| Crystal | Space group | System | Functional | Result | lab value |
|---|---|---|---|---|---|
| Ag2HCl | R-3m | - | DFT-r2SCAN | directional harmonic mean hole mass ⟨1/m_h*⟩⁻¹ 0.168 m_0 | - |
| SiO2 | I4/mmm | - | TPSS | calculated E_g 5.78 eV | SiO2 (amorphous): band gap = 8.9 eV (approximate) |
| Sn3Ge6Si | R3m | +1% equibiaxial strain in (0001) | GFN1-xTB (tight binding) | average volume per atom 26.8 Å^3/atom | - |
| Sc2In3AlN6 | Pm | +1% uniaxial deformation along [100] | DFT-PBEsol | electron band mass 0.36 m_0 | - |
| beta-CuAlO2 | - | +1% equibiaxial strain in (010) | WC | electron band mass 0.59 m_0 | - |
| AgI | Fm-3m | +1.6% biaxial strain in (001), no Poisson relaxation | GFN1-xTB (tight binding) | E_strain 6.040 meV atom⁻¹; ⟨σ_∥⟩ (tension positive) 2.003 GPa | - |
| SmSI-type HfNCl | - | - | LDA (VWN) | calculated E_g (direct) 2.425 eV | smallest direct gap = 4.0 eV (powder, optical spectroscopy) |
| In3GaTe2Se2 | P3m1 | -3.6% biaxial strain in (0001), no Poisson relaxation | PBE+D3(BJ) | E_strain 20.49 meV atom⁻¹; ⟨σ_∥⟩ (tension positive) -3.198 GPa | - |